SiC (P3m1) / GGA-PBEsol / volume: 10 Å³ per atom; vs measured: SiC (24-layer polytype, R3m): volume 10.37 Å³/atom (diffraction)
WMoO₆ (Imma), +3.6% uniaxial strain along [001] / HSE06@PBE / calculated smallest direct gap: 1.814 eV